Benchmark for Ba2CoReO6 (Fm-3m)

Lattice constant a
- calculated, DFT (PBE): 8.142 Å
- measured: 8.078 Å